First-principles data

We ran DFT (PBEsol) on FeB-type HfB [Pnma] and found that its elastic Debye temperature is 524.1 K.
When Ba4Ge3O10 [I4/mmm] (-1.5% strain applied along the [110] axis) is calculated with DFT (PBEsol), the energy relative to the unstrained cell is 2.367 meV/atom and the uniaxial stress, positive in tension is -3.931 GPa.
We ran rSCAN on TaRhCo [P63/mmc] ((0001)-plane biaxial strain: +3%, cell clamped out of plane) and found that its density of states within about 0.2 eV of the Fermi level is 0.989 states/eV per atom, its energy relative to the unstrained cell is 46.90 meV/atom and its mean in-plane stress, positive in tension is 17.04 GPa.
We ran DFT (PBEsol) on Hf2In2N [R-3m] (4 GPa) and found that its volume is 17.7 Å³ per atom.
When MnGa4 [Im-3m] ((001)-plane biaxial strain: +2%, cell clamped out of plane) is calculated with r2SCAN meta-GGA, the density of states within about 0.4 eV of the Fermi level is 0.258 states/eV per atom, the highest zone-centre vibration of the computed cell is 317.8 cm⁻¹, the largest spin moment on one atom is 2.175 μB, the energy relative to the unstrained cell is 8.558 meV/atom and the mean in-plane stress, positive in tension is 3.755 GPa. When MnGa4 (Im-3m) is measured, the ordered moment is 0.8 μB (for Mn, at 1.5 K, by neutron powder diffraction, on a polycrystal).
When chalcopyrite CuGaSe2 [I-42d] (1 GPa) is calculated with r2SCAN meta-GGA, the lowest optical phonon at the zone centre (negative if imaginary) is 64.55 cm⁻¹, the mean lattice thermal conductivity at 300 K is 9.631 W/(m K), the lattice thermal conductivity across the c axis at 300 K is 9.262 W/(m K), the lattice thermal conductivity along the c axis at 300 K is 10.37 W/(m K) and the mean lattice thermal conductivity at 300 K with a single isotope of each element is 9.725 W/(m K).
When cubic K2LiAlH6 (1.5 GPa) is calculated with r2SCAN meta-GGA, the lowest optical phonon at the zone centre (negative if imaginary) is 164.3 cm⁻¹, the mean electronic relative permittivity is 3.303, the long-wavelength refractive index (mean over directions) is 1.817 and the birefringence (extraordinary less ordinary index) is 0.000.
We ran DFT-LDA on Zr2SSeTe2 [P3m1] ((0001)-plane biaxial strain: -1%) and found that its volume is 24.7 Å³ per atom.
We ran DFT (PBEsol) on Y2TeSeH2 [P-6m2] and found that its elastic constant C13 is 40.24 GPa, its elastic constant C33 is 171.8 GPa, its elastic constant C44 is 69.94 GPa, its Poisson's ratio (Hill average) is 0.191, its longitudinal speed of sound in a polycrystal is 5.237 km/s and its transverse speed of sound in a polycrystal is 3.237 km/s.
When Cu2Ga2O5 [R3m] is calculated with PBEsol+U, the net magnetic moment is 0.22 μB per atom.
We ran HSE06 hybrid DFT on VRu3O8 [Immm] (remark: doubtful: it includes the strain energy of another functional's geometry) and found that its formation energy is -1.31 eV per atom.
When CsCaCl3 [P4/mbm] is calculated with r2SCAN meta-GGA (remark: doubtful), the lowest optical phonon at the zone centre (negative if imaginary) is 13.62 cm⁻¹, the mean electronic relative permittivity is 2.628 and the long-wavelength refractive index (mean over directions) is 1.621. When CsCaCl3 (Pm-3m) is measured, the refractive index is 1.603 (at 589 nm).
When Cu2NiSiO4 [P2/m] is calculated with DFT (PBEsol), the mean electron effective mass is 1.71 electron masses.
When Zr2AuCu [P4/mmm] is calculated with vdW-DF3-opt2 (remark: doubtful), the density of states within about 0.2 eV of the Fermi level is 1.139 states/eV per atom.
We ran r²SCAN+D3(BJ)-ATM on Li2Tl2STe3 [C2] and found that its mean electron effective mass is 0.20 electron masses.
When MgZn5S2Te4 [Cm] is calculated with HSE06 hybrid DFT, the highest zone-centre vibration of the computed cell is 309.8 cm⁻¹ and the energy of mixing from Zn3STe2 and Mg3STe2 in the Imm2 structure is -8.654 meV/atom.